Calculated properties

| formula | space group | case | functional | remark | result | experiment |
|---|---|---|---|---|---|---|
| Hf5In2 | P-1 | Zn substituting for In, 1 in 8 | HSE06 | doubtful: it includes the strain energy of another functional's geometry | substitution energy 0.45 eV | - |
| Ga3AlN3As | Cm | neutral fluorine at an interstitial site, 32-atom supercell | r²SCAN | - | DOS within ~0.4 eV of EF 0.051 states/eV per atom | - |
| 1T-HfS2 | P-3m1 | Cu substituting for Hf, 1 in 9 | HSE06 | doubtful: the moment doesn't fit the electron count, so bands are partly filled on this k-mesh | calculated maximum bandgap in the neighbourhood of the Fermi energy 0.459 eV; calculated E_gap (HOMO-LUMO) 0.000 eV; total magnetic moment per cell 2.75 μB; max. atomic spin moment ms 0.567 μB | undoped HfS2 (1T, CdI2-type, P-3m1): band gap 1.99 eV (300 K, optical absorption) |
| LiMnBO3 | P-6 | neutral F interstitial, 36-atom cell | r²SCAN | not the ground state; doubtful: the cell isn't fully relaxed | total magnetic moment per cell 29 μB; max. atomic spin moment ms 4.294 μB | - |
| Y2Ge2O7 | C2/m | - | r²SCAN | - | avg. distance from Y to its 6 NNs 2.274 Å | - |
| Ta8Nb2C5 | P-1 | - | BEEF-vdW | - | DOS within ~0.4 eV of EF 0.310 states/eV per atom | - |
| Si3C2Ge | Pmn2_1 | - | r²SCAN | - | DOS within ~0.4 eV of EF 0.110 states/eV per atom | - |
| Ga6AlCN6 | C2 | pair in the close arrangement | r²SCAN | - | unit-cell parameter a 4.455 Å; cell parameter along the b axis 32.12 Å; unit-cell parameter c 4.463 Å; d_min(C–C) 3.151 Å | - |
| Bi2Te3 | - | chlorine dopant on a tellurium site (site 2 of 3) in a sheet, 1 in every 18 substituted | HSE06 | doubtful | work function φ 3.99 eV | - |
| Cd2ZnS2Se | R3 | neutral sulfur vacancy defect (next to 2 Cd and 2 Zn), 48-atom supercell | GW (G0W0@r2SCAN) | - | calculated maximum bandgap in the neighbourhood of the Fermi energy 2.186 eV; calculated E_gap (HOMO-LUMO) 2.186 eV | - |
| perovskite BaSnO3 | - | - | r²SCAN | - | median photon energy hν for optical transitions 9.346 eV | - |
| Ca2Zn3In | Cm | - | HSE06 | - | DOS within ~0.2 eV of EF 0.379 states/eV per atom | - |
| Cu12InGaSn2 | P-6m2 | - | MACE-MPA-0 (machine-learned potential) | - | θD^el 290.4 K | - |
| ZrV2SnSe8 | C2 | nanosheet, N = 2 layers | r²SCAN | - | magnetic moment per atom 0.17 μB/atom | - |
| Sc2IrPt | Cmmm | neutral iridium vacancy defect, 32-atom supercell | r²SCAN | - | mean outward relaxation of the nearest neighbours around the defect -0.036 Å; maximum host-atom displacement Δr_max 0.037 Å | - |
| (10-10) ZnRhF6 surface | R-3 | 5.8 Å slab | PBEsol | - | calculated band gap 0.00 eV | - |
| Sn3Ge3Si2 | Pm | arsenic dopant on a tin site (next to 2 Ge, 1 Si and 1 Sn), 1 in every 12 substituted | r²SCAN | - | unit-cell parameter a 7.271 Å; cell parameter along the b axis 4.205 Å; unit-cell parameter c 7.262 Å; avg. dopant–NN distance (4 neighbors) 2.530 Å; change in average atomic volume -0.824 % | - |
| TaSe4 | P4/mcc | - | HLE17 | - | DOS within ~0.4 eV of EF 0.262 states/eV per atom | - |
| Au2Cu3 | - | film with its surfaces parallel to the (001) planes, ca. 15 Å thick, outermost gold exchanged for lithium | r²SCAN | doubtful | DOS within ~0.2 eV of EF 0.354 states/eV per atom | - |
| (110) Hg2SeTe surface | Pmn2_1 | 12.0 Å slab | r²SCAN | - | E_surf 0.20 J m-2 | - |
| MgFeAlO4 | Imma | nitrogen dopant on an oxygen site (next to 2 Al, 1 Fe and 1 Mg), 1 in every 16 substituted | PBEsol | - | total magnetic moment per cell 1.001 μB; max. atomic spin moment ms 3.918 μB | - |
| MoTe2 | P-6m2 | sheet, 2 layers | HSE06+BSE | - | Eb^exc of the direct-exciton ground state 0.265 eV; spectral position of the lowest-energy bright exciton 1.210 eV | - |
| (11-20) Ti2Co3Al2 surface | R3m | 6.9 Å slab | PBEsol | - | max. atomic spin moment ms 1.156 μB | - |
| AgHg2GaS4 | I-42m | - | r²SCAN | - | calculated maximum bandgap in the neighbourhood of the Fermi energy 0.516 eV; calculated E_gap (HOMO-LUMO) 0.516 eV | - |